DFT results

formula  symmetry  system  method  remark  result  measured
CdHgZn₃S₃Te₂  Cm, no. 8  -  HSE06  -  formation energy from the elements -0.65 eV per atom  -
CaHgC₄N₄S₄  I-4, no. 82  -  r2SCAN  -  calculated lowest direct band-gap energy E_dir 2.732 eV  -
Rb₂TlTaSe₄  I-42m, no. 121  -  LDA  -  formation energy from the elements -0.90 eV per atom  -
Sc₃AgIn₂  P4/mmm, no. 123  -  PET-OMat-S (machine-learned potential)  -  average volume per atom 21.9 Å³ per atom  -
Y₂Rh₂Sb  Immm, no. 71  -  r2SCAN  -  average volume per atom 21.1 Å³ per atom  -
TaNb₅N₆  P-6, no. 174  -  PBEsol  -  bulk modulus K 310 GPa  -
Rh5Pb  P2/m  -  r²SCAN+rVV10  -  average volume per atom 14.9 Å³ per atom  -
HfOsCoGa  F-43m  on the lattice of HfFeCoGa  mBEEF  -  calculated band gap E_g 0.00 eV  -
Zr₂Se  P-3m1, no. 164  -  r2SCAN  -  average DOS within approximately ±0.2 eV of the Fermi level 0.323 states/eV per atom; Fermi-surface average of v_F 2.992 10⁵ m/s  -
CrMn₂Ni  P4/mmm, no. 123  +1.5% [100] uniaxial strain  PBEsol  doubtful  magnetic moment 1.05 μB per atom  -
cubic calcium tin oxide  -  -  r2SCAN  -  calculated band gap E_g 2.60 eV  CaSnO3 (Pnma): band gap = 4.4 eV (powder, diffuse reflectance)
wurtzite beryllia  -  +2% [1-100] uniaxial strain  SG4  -  lowest q = 0 optical phonon frequency ν_opt (minus sign if imaginary) 320.9 cm⁻¹; average high-frequency dielectric constant 3.143; long-wavelength index of refraction (isotropic average) 1.773  unstrained BeO (P63mc): electronic permittivity = 3 (optical dielectric constant); unstrained BeO (bromellite (wurtzite type), P63mc): refractive index = 1.719 (at 589 nm)
CsKF₂  R-3m, no. 166  at the lattice parameters of RbKF₂  PBEsol  without LO-TO splitting  highest-frequency Γ mode without LO–TO splitting 270 cm⁻¹  -
Nb₃Ta₂Mo₂  R-3m, no. 166  at the lattice parameters of Nb₃W₂Mo₂  HSE06  -  calculated band gap E_g 0.00 eV  -
Ta₄Nb  R-3m, no. 166  -  r²SCAN+rVV10  -  average DOS within approximately ±0.2 eV of the Fermi level 1.264 states/eV per atom  -
Ge₄MgSSe₄  R3m, no. 160  -  MACE-MPA-0 (machine-learned potential)  -  modulus of rigidity (Hill average) 14.14 GPa; E_VRH 36.55 GPa; elastic stiffness c11 76.71 GPa; elastic stiffness c12 31.94 GPa; elastic stiffness c13 16.81 GPa; elastic stiffness c33 26.01 GPa  -